Calculated properties

Task: estimate the DD-r2SCANH result for K2PtS2 (Cmc21, orthorhombic) (at 4 GPa).
Answer: calculated band gap 3.0 eV

Q: What does HSE06 give for TaNbW2C3 (R3m, rhombohedral)?
A: The calculated band gap is 0.0 eV.

Q: What does HSE06 give for Ag3SbO4 (P-43n, cubic) (-1% uniaxial strain along [110]) (remark: doubtful)?
A: The calculated band gap is 0.7 eV.

Q: What does r2SCAN give for Ta4Rh3 (P6/mmm, hexagonal)?
A: The calculated band gap is 0.0 eV.

Q: What does GW (G₀W₀@PBE) give for MgZnO2 (P-6m2, hexagonal) (at 1.5 GPa)?
A: The calculated band gap is 3.0 eV.
When Mg0.5Zn0.5O (alloy) is measured, the band gap is 4.5 eV (film, metastable solid solution).

Task: estimate the TASK result for CsLiS (P4/nmm, tetragonal).
Answer: calculated band gap 4.4 eV

Task: estimate the HSE06 result for LaSc2In3 (P4/mmm, tetragonal).
Answer: calculated band gap 0.0 eV

Q: What does GW (G₀W₀@HSE06) give for Cd2SSe (P-4m2) (+3% biaxial strain in the (110) plane)?
A: The calculated band gap is 1.8 eV.

Task: estimate the HSE06+D3(BJ) result for gamma-indium monoselenide (-3% biaxial strain in the (0001) plane, other dimensions held).
Answer: calculated band gap 1.6 eV
Experimentally, unstrained InSe (rhombohedral, R3m) has a band gap of 1.32 eV (indirect).

Task: estimate the r2SCAN result for La2YCu3O6 (C2/m).
Answer: calculated band gap 2.8 eV

Task: estimate the DD-RSH-CAM result for Ba2BiTaO6 (C2/m, monoclinic).
Answer: calculated band gap 4.2 eV
In experiments on Ba2BiTaO6 (R-3), the band gap is 3.2 eV (film, 40 nm, optical absorption).

Task: estimate the HLE16 result for GaSc2In2N5 (C2/m, monoclinic).
Answer: calculated band gap 1.7 eV

Task: estimate the Hartree-Fock result for lithium aluminate (P41212, tetragonal).
Answer: calculated band gap 15.2 eV

Q: What does GW (G₀W₀@PBEsol) give for HgBe3S2Se2 (Cmm2, orthorhombic)?
A: The calculated band gap is 2.8 eV.

Q: What does LAK give for Pb2SnSTe2 (P3m1, trigonal) (at 3 GPa)?
A: The calculated band gap is 0.9 eV.

Q: What does PBEsol give for HfNb2Mo3 (Cmmm) (on the lattice of TiNb2Mo3)?
A: The calculated band gap is 0.0 eV.

Task: estimate the LDA result for NaLiHgF6 (P312, trigonal).
Answer: calculated band gap 0.0 eV

Task: estimate the BEEF-vdW result for Bi3SbO2Te4 (Cm, monoclinic) (on the lattice of Bi3SbO2Se4).
Answer: calculated band gap 0.5 eV

Task: estimate the HSE06 result for Sn3Ge2C (I-4m2) (+2% uniaxial strain along [001], other dimensions held).
Answer: calculated band gap 0.0 eV

Q: What does HSE06 give for BaCuSn (Imm2, orthorhombic)?
A: The calculated band gap is 0.0 eV.

Task: estimate the LDA result for Sc8Zr2ZnHg (I4/mmm, tetragonal).
Answer: calculated band gap 0.0 eV

Task: estimate the r2SCAN50 result for Ga5AlP2Sb4 (P3m1, trigonal).
Answer: calculated band gap 2.3 eV

Task: estimate the HSE06 result for Ga4AlBN6 (R3, rhombohedral).
Answer: calculated band gap 4.1 eV

Q: What does HSE06 give for Cd3ZnTe4 (Amm2, orthorhombic) (-1.5% uniaxial strain along [100])?
A: The calculated band gap is 1.5 eV.

Task: estimate the HSE06 result for 6H-silicon carbide (P63mc, hexagonal).
Answer: calculated band gap 2.9 eV
When it is measured, the band gap is 3.02 eV (6-layer polytype, optical).

Task: estimate the HSE06 result for CsK3H4 (I4/mmm, tetragonal) (+0.8% biaxial strain in the (001) plane).
Answer: calculated band gap 3.6 eV

Task: estimate the HSE06 result for BaGa4Si3 (P4/mmm, tetragonal).
Answer: calculated band gap 0.0 eV

Task: estimate the r2SCAN result for AgAuAl2O4 (P-6m2, hexagonal) (+3% uniaxial strain along [0001]).
Answer: calculated band gap 0.5 eV

Q: What does GW (G₀W₀@HSE06) give for SnGeSTe (R3m, rhombohedral) (+2.4% biaxial strain in the (0001) plane, other dimensions held)?
A: The calculated band gap is 0.3 eV.

Task: estimate the HSE06 result for antiperovskite Li3SH.
Answer: calculated band gap 5.3 eV

Task: estimate the HSE06@PBE result for potassium azide (P4/mmm, tetragonal) (on the lattice of RbN3).
Answer: calculated band gap 4.8 eV

Task: estimate the mBEEF result for Mg2AsPSe6 (R3, rhombohedral).
Answer: calculated band gap 2.2 eV